* monoclinic Ga2Al2NP3 [#8]: MACE-MPA-0 (machine-learned potential) volume 18.6 Å³ per atom
* orthorhombic lead cadmium tin telluride PbCdSn2Te4 [#47]: r2SCAN meta-GGA volume 31.8 Å³ per atom
* monoclinic BaSrTa2N2O4 [#8]: MACE-MPA-0 (machine-learned potential) volume 13.9 Å³ per atom
* Ni2AuCuSn4 [P-3m1]: r2SCAN meta-GGA volume 18.6 Å³ per atom
* trigonal sodium copper titanium fluoride NaCuTiF6 [#149]: PBEsol+U volume 12.3 Å³ per atom
* HgMg3Te4 [Cm]: r2SCAN meta-GGA volume 34.2 Å³ per atom
* tetragonal ordered Cd0.25Zn0.75Se [#121]: DFT-LDA volume 22.8 Å³ per atom
* Na3Sr3AsSb2 [P-62m]: MS0 volume 30.6 Å³ per atom
* monoclinic InSbS [#8]: DFT-LDA volume 26.0 Å³ per atom
* orthorhombic Ru2Ni3Pt5Pd2 intermetallic [#44]: PET-OMat-S (machine-learned potential) volume 14.1 Å³ per atom
* hexagonal Pd6Sb2P [#189]: PET-MAD-S 1.6 (machine-learned potential) volume 16.5 Å³ per atom
* orthorhombic Rb2MgHF3 [#71]: HSE06 hybrid DFT volume 16.6 Å³ per atom
* monoclinic PbSnSeTe [#10]: DFT (PBEsol) volume 30.0 Å³ per atom
* tetragonal Ag2HgGeSe4 [#121]: SevenNet-0 (machine-learned potential) volume 27.7 Å³ per atom
* monoclinic LaH2Br [#12]: r2SCAN+D3(BJ) volume 18.5 Å³ per atom
* tetragonal calcium nickel germanide CaNi4Ge6 [#121]: DFT (PBEsol) volume 15.4 Å³ per atom
* orthorhombic Pd3Au2Al intermetallic [#65]: PET-OMAD-S (machine-learned potential) volume 15.1 Å³ per atom
* YTiGe [I4/mmm]: SevenNet-0 (machine-learned potential) volume 21.3 Å³ per atom [measured: volume 20.85 Å³/atom (diffraction)]
* triclinic PdFeCu3Ni2 intermetallic [#1]: MACE-MPA-0 (machine-learned potential) volume 12.3 Å³ per atom
* CoPdNi5 [R3m]: PET-OMat-S (machine-learned potential) volume 11.6 Å³ per atom
* monoclinic Ru3Co2Ni2 intermetallic [#8]: MACE-MPA-0 (machine-learned potential) volume 12.4 Å³ per atom
* tetragonal TaNbSn intermetallic [#107]: r2SCAN meta-GGA volume 19.0 Å³ per atom
* Hf2N2O [I4/mmm]: DFT (PBEsol) (remark: doubtful: it relaxed to a cell whose proportions differ from the given one's by over 8%) volume 17.1 Å³ per atom
* orthorhombic AuAg intermetallic [#51]: MACE-MPA-0 (machine-learned potential) volume 18.0 Å³ per atom